Task: estimate the HSEsol result for the (101) surface of Ag$_4$Ca$_5$Zn (space group P4/mmm) (7.2 Å film).
Answer: work function 3.21 eV

Task: estimate the r2SCAN meta-GGA result for the (100) surface of GeLaPt$_2$ (space group Pnma) (7.6 Å film).
Answer: work function 4.56 eV

Q: What does TM give for the (11$\bar{2}$0) surface of C$_2$SbSc$_4$Te (space group P$\bar{6}$m2) (5.2 Å film)?
A: The work function is 3.83 eV.

Task: estimate the GGA-PBEsol result for the (010) surface of GeSnTe$_3$ (space group Ima2) (12.6 Å film).
Answer: work function 4.53 eV

Task: estimate the r2SCAN meta-GGA result for the (10$\bar{1}$0) surface of Au$_2$In$_6$Sn (space group P$\bar{3}$m1) (16.1 Å film).
Answer: work function 4.16 eV

Task: estimate the GGA-PBEsol result for the (110) surface of MgNbCo2 (space group P4/mmm) (8.6 Å film).
Answer: work function 4.33 eV

Task: estimate the HSE06 hybrid DFT result for the (10$\bar{1}$0) surface of In$_2$La$_6$Sb (space group P$\bar{6}$2m) (7.5 Å film).
Answer: work function 3.09 eV

Task: estimate the HSE06 hybrid DFT result for the (101) surface of Cu$_2$MoPt$_3$ (space group P4/mmm) (10.7 Å film).
Answer: work function 5.05 eV

Q: What does r2SCAN meta-GGA give for the (100) surface of Co5Pd2 (space group C2/m) (8.4 Å film)?
A: The work function is 4.56 eV.

Task: estimate the optB88-vdW result for the (101) surface of CaY5Ru4 (space group P4/mmm) (10.0 Å film).
Answer: work function 3.47 eV

Q: What does r2SCAN meta-GGA give for the (110) surface of Fe$_2$Mn$_5$Ni$_3$ (space group Cmmm) (9.3 Å film) (remark: doubtful: this method may have relaxed the cell to another structure than the given one)?
A: The work function is 4.05 eV.

Task: estimate the HSE06 hybrid DFT result for the (10-10) surface of Hf2Fe3Sn (space group P63/mmc) (8.8 Å film) (remark: doubtful).
Answer: work function 3.93 eV

Task: estimate the r2SCAN meta-GGA result for the (101) surface of Al$_2$Co$_3$Nb (space group P4/mmm) (10.6 Å film).
Answer: work function 4.09 eV

Task: estimate the r2SCAN+SOC result for the (100) surface of TiTaMo3 (space group Fmm2) (9.5 Å film).
Answer: work function 3.77 eV

Task: estimate the DFT-LDA result for the (110) surface of AlPdRhZn (space group P4mm) (6.4 Å film).
Answer: work function 5.02 eV

Q: What does MS-PBEl give for the (10$\bar{1}$0) surface of NiAs-type cobalt(II) sulfide (space group P6$_3$/mmc) (5.7 Å film)?
A: The work function is 5.22 eV.
Experimentally, CoS (P63/mmc) has a work function of 4.21 eV (powder, UPS).

Task: estimate the DFT-LDA result for the (11-20) surface of InSn2Te3 (space group P-3m1) (4.4 Å film).
Answer: work function 4.41 eV

Q: What does GGA-PBEsol give for the (110) surface of MnFe2PdNi2 (space group P4mm) (5.5 Å film)?
A: The work function is 4.66 eV.

Q: What does HSE06 hybrid DFT give for Bi$_{\mathrm{Pt}}$ (site 4 of 4) in a sheet of ordered PtS$_{0.75}$Se$_{1.25}$ (25% Bi) (remark: doubtful: a missing or small moment may come from starting with too little spin, or none)?
A: The work function is 5.42 eV.

Task: estimate the optPBE-vdW result for the (11$\bar{2}$0) surface of strontium digermanide (SrGe$_2$) (space group R$\bar{3}$m) (4.1 Å film).
Answer: work function 3.36 eV

Q: What does GGA-PBEsol give for the (11$\bar{2}$0) surface of Mo$_4$NbRu$_2$Ti (space group R$\bar{3}$m) (4.4 Å film)?
A: The work function is 4.49 eV.

Task: estimate the r2SCAN meta-GGA result for the (010) surface of Ni$_5$Ti (space group Cmmm) (10.5 Å film).
Answer: work function 4.56 eV

Q: What does HSE12 give for the (10$\bar{1}$0) surface of AlLa$_6$Sb$_2$ (space group P$\bar{6}$2m) (14.7 Å film)?
A: The work function is 2.65 eV.

Q: What does GGA-PBEsol give for a film with its surfaces parallel to the (001) planes of Mn$_3$P (about 9 Å thick, with Fe for the outermost Mn) (remark: doubtful)?
A: The work function is 4.65 eV.

Q: What does HISS give for the (100) surface of V4N3 (space group I4/mmm) (6.1 Å film)?
A: The work function is 3.15 eV.

Q: What does N12-SX give for Nb$_{\mathrm{W}}$ in a sheet of Ag$_2$Se$_4$W (1 in 4)?
A: The work function is 5.57 eV.

Q: What does AM05 give for the (010) surface of Ca$_3$SrZn (space group Cm) (4.1 Å film)?
A: The work function is 1.26 eV.

Task: estimate the r2SCAN+rVV10 result for the (001) surface of Ni$_2$SeTe$_2$ (space group P$\bar{1}$) (14.9 Å film).
Answer: work function 4.83 eV

Task: estimate the vdW-DF2 result for a (11-20) film of BaPdAs (about 9 Å thick, with Ni for the outermost Pd).
Answer: work function 3.50 eV

Task: estimate the HSE06 hybrid DFT result for the (0001) surface of hcp calcium (9.6 Å film).
Answer: work function 3.08 eV
Experimentally, Ca (Fm-3m) has a work function of 2.8 eV (polycrystal).

Q: What does HSE06 hybrid DFT give for the (001) surface of rock-salt indium monoselenide (17.4 Å film)?
A: The work function is 4.24 eV.
Measurements on InSe (R3m) find a work function of 4.5 eV ((001) face, XPS secondary-electron cutoff).

Task: estimate the HSE06 hybrid DFT result for the (101) surface of AuIn$_4$Ni (space group P4/mmm) (3.7 Å film).
Answer: work function 3.94 eV